Calculated properties

Calculations on InSn₄AuSb₄ (space group P2, no. 3) (at 4.5 GPa) with PET-OMAD-S (machine-learned potential) yield a volume of 24.7 Å³ per atom.
Calculations on NpAsTe (space group P4/nmm, no. 129) (+1% uniaxial strain along [001]) with BEEF-vdW yield a volume of 26.2 Å³ per atom.
With PET-OMat-S (machine-learned potential), we obtain for LaCoNb2O7Cl (space group P4/mmm) a volume of 15.3 Å³ per atom.
Calculations on CdSnSSe (space group P2/m, no. 10) (-0.8% biaxial strain in the (001) plane) with GGA-PBEsol yield a volume of 23.0 Å³ per atom.
With HSEsol, we obtain for γ-SnCu₃ (space group Fm3̄m, no. 225) a volume of 13.9 Å³ per atom. In the lab, SnCu3 (Cmcm) shows a volume of 14.29 Å³/atom (293 K, diffraction).
Calculations on YOI (space group R3̄m, no. 166) (+2.4% biaxial strain in the (0001) plane) with r2SCAN+D3(BJ) yield a volume of 24.3 Å³ per atom.
With r2SCAN+D3(BJ), we obtain for Zr₃S₄Te₂ (space group P3m1, no. 156) (at 3 GPa) a volume of 23.5 Å³ per atom.
With PET-OMat-S (machine-learned potential), we obtain for Ti2FeIr2CuGa2 (space group I222) a volume of 13.9 Å³ per atom.
Calculations on ordered AlP₀.₂As₀.₈ (space group Imm2, no. 44) with MACE-MPA-0 (machine-learned potential) yield a volume of 22.8 Å³ per atom.
Calculations on ordered Ga₁.₅Al₀.₅O₃ (space group Cmc2₁, no. 36) with HSE06 yield a volume of 10.5 Å³ per atom.
With r2SCAN-L, we obtain for BaGe3Te4 (space group Pm) a volume of 32.6 Å³ per atom.
With SevenNet-0 (machine-learned potential), we obtain for BiOsCa₂O₆ (space group R3̄, no. 148) a volume of 14.2 Å³ per atom.
With MACE-MPA-0+D3(BJ) (machine-learned potential), we obtain for Ga₃In₃S₂Te₄ (space group Cm, no. 8) a volume of 30.1 Å³ per atom.
Calculations on ZnMgSi (space group P6₃/mmc, no. 194) with LDA yield a volume of 16.7 Å³ per atom.
Calculations on hexagonal Laves phase Mn2Co3Ge (space group P63/mmc) (-1% biaxial strain in the (11-20) plane) with PET-OMat-S (machine-learned potential) yield a volume of 12.4 Å³ per atom.
With rev-vdW-DF2, we obtain for PtSnS₃Te (space group P3m1, no. 156) a volume of 22.8 Å³ per atom.
Calculations on MnZn₄Se₄Te (space group I4̄, no. 82) with PET-OMat-S (machine-learned potential) yield a volume of 25.1 Å³ per atom.
Calculations on SnSc₄Se₃ (space group Cmmm, no. 65) (-0.75% biaxial strain in the (010) plane) with GGA-PBEsol yield a volume of 20.6 Å³ per atom.
Calculations on GaAlPt₂Ir₂Ca₄ (space group C2, no. 5) with MACE-MPA-0 (machine-learned potential) yield a volume of 21.2 Å³ per atom.
With r²SCAN, we obtain for NbBiO₄ (space group I4₁/amd, no. 141) a volume of 15.7 Å³ per atom. When NbBiO4 (P-1) is measured, the volume is 13.55 Å³/atom (diffraction).
Calculations on Al₅CuAgRh (space group P3m1, no. 156) with GGA-PBEsol yield a volume of 15.4 Å³ per atom.
Calculations on Ta5W3 (space group R32) (+1% uniaxial strain along [0001]) with GGA-PBEsol yield a volume of 17.3 Å³ per atom.
With rVV10, we obtain for C₂ZnN₂ (space group I4̄2d, no. 122) (at 8 GPa) a volume of 13.5 Å³ per atom.
With TM, we obtain for NiV (space group P4/mmm, no. 123) (-1% uniaxial strain along [001]) a volume of 11.6 Å³ per atom.
Calculations on AlCo₃Sc₂ (space group P6₃/mmc, no. 194) with HSE06 (remark: doubtful: a missing or small moment may come from starting with too little spin, or none) yield a volume of 13.8 Å³ per atom.
Calculations on CrSi2-type Al₂W (at 2 GPa) with PET-MAD-S 1.6 (machine-learned potential) yield a volume of 14.9 Å³ per atom.
With SCAN+rVV10, we obtain for UO₃ (space group P6/mmm, no. 191) a volume of 13.3 Å³ per atom. Experimentally, UO3 (Pm-3m) has a volume of 18.06 Å³/atom (diffraction).
Calculations on Co3Pd5 (space group P4/mmm) with EAM (force field) yield a volume of 13.6 Å³ per atom.
With r²SCAN, we obtain for AlLuH₆ (space group R3̄m, no. 166) (at 2 GPa) a volume of 7.8 Å³ per atom.
Calculations on Ge₅Se₅S (space group Cm, no. 8) with SOGGA yield a volume of 21.0 Å³ per atom.
Calculations on Cu₂Ni₅V (space group I4/mmm, no. 139) (+1.2% biaxial strain in the (001) plane) with GGA-PBEsol yield a volume of 10.9 Å³ per atom.
With PET-OMat-S+D3(BJ) (machine-learned potential), we obtain for alpha-Zn₃P₂ (space group P4₂/nmc, no. 137) (-2.4% uniaxial strain along [001]) a volume of 17.8 Å³ per atom. When unstrained Zn3P2 (P42/nmc) is measured, the volume is 18.59 Å³/atom (diffraction).